formula & space group & case & functional & calculated bandgap [eV] & measured \\
\hline
intermetallic Ir$_{4}$Cu & I4/m & - & hybrid DFT (HSE06) & 0.00 & - \\
scandium aluminum gallium nitride Sc$_{2}$AlGaN$_{4}$ & C2/m & (001)-plane biaxial strain: -1.2% & DFT (r2SCAN) & 1.52 & - \\
rubidium chromium fluoride RbCrF$_{6}$ & R$\bar{3}$ & (0001)-plane biaxial strain: -1.2% & hybrid DFT (HSE06) & 2.92 & - \\
intermetallic AgSc$_{2}$Au & Fm$\bar{3}$m & at the lattice parameters of MgSc$_{2}$Au & DFT (LDA) & 0.00 & - \\
strontium hafnium oxide (SrHfO$_{3}$) & R$\bar{3}$c & at the lattice parameters of SrTiO$_{3}$ & DFT (PBEsol) & 4.38 & unstrained SrHfO3 (cubic perovskite, Pm-3m): band gap = 6.1 eV \\
ilmenite-type sodium metaniobate & - & (0001)-plane biaxial strain: -2% & PBE0 & 6.52 & unstrained NaNbO3 (Pbcm): band gap = 3.78 eV (295 K, spectroscopic ellipsometry) \\
Ag2CdSnSe4 & I-42m & - & B1WC & 0.65 & - \\
CsClF$_{6}$ & R$\bar{3}$m & - & DFT (PBEsol) & 3.34 & - \\
terbium silver telluride TbAgTe$_{2}$ & P$\bar{4}$2$_{1}$m & - & hybrid DFT (HSE06) & 1.65 & - \\
gallium germanium telluride (GaGeTe) & C2/m & - & hybrid DFT (HSE06) & 0.90 & - \\
intermetallic ScPd$_{4}$Au & F$\bar{4}$3m & - & DFT (LDA) & 0.00 & - \\
InB$_{4}$N$_{2}$As$_{3}$ & R3m & - & hybrid DFT (HSE06) & 0.00 & - \\